| formula | space group | method | result | expt. |
|---|---|---|---|---|
| TaNb2Rh3 | P4/mmm, no. 123 | r2SCAN | average interband dielectric loss factor ε″ over the 800–2500 nm band 25 | - |
| Y2Au4Ga5 | Fmmm | r2SCAN | Im ε_inter at ħω = 0.5 eV 44; Im ε_inter at ħω = 0.75 eV 49; Im ε_inter at ħω = 1 eV 42; Im ε_inter at ħω = 1.25 eV 42; Im ε_inter at ħω = 1.5 eV 39; Im ε_inter at ħω = 2 eV 28 | - |
| YSc6Zr | P-6m2, no. 187 | r2SCAN | σ_abs/V for a small spherical nanoparticle in water at λ = 400–700 nm 17 μm²/μm³; σ_abs/V for a small spherical nanoparticle in water at λ = 700–1350 nm 5.5 μm²/μm³ | - |
| K3Nb2S11 | C2/c, no. 15 | r²SCAN+rVV10 | mean atomic volume 25.9 Å³ per atom | volume 26.06 Å³/atom (diffraction) |
| LiCrV(PO4)2(OH)2 | P1, no. 1 | r²SCAN+U | magnetic moment at the Cr site 2.40 μB; magnetic moment at the V site 0.85 μB | - |
| RbBaRhF6 | F-43m, no. 216 | r2SCAN | conduction-band effective mass 2.50 mₑ | - |
| MgZr2Ti | P4/mmm, no. 123 | r2SCAN | unsigned quadrupole coupling constant (QCC) of Zr 16.5 MHz; Zr NQR frequency ν_NQR (highest line) 4.96 MHz; zz component of the Ti electric-field-gradient tensor in its principal axis system -0.08 ×10²¹ V/m²; asymmetry parameter of the electric field gradient at Ti 0.00; unsigned quadrupole coupling constant (QCC) of Ti 0.458 MHz; Ti NQR frequency ν_NQR (highest line) 0.098 MHz | - |
| BaAg2Ga3 | Cmcm, no. 63 | r2SCAN | bare plasma frequency ωpl 2.97 eV; root-mean-square Fermi velocity 5.29 ×10⁵ m/s; product of resistivity and mean free path 31.1 ×10⁻¹⁶ Ω m²; minimum unscreened plasma frequency 1.98 eV; plasma frequency along the direction where it is highest 3.39 eV; resistivity × MFP along the best axis 24.9 ×10⁻¹⁶ Ω m² | - |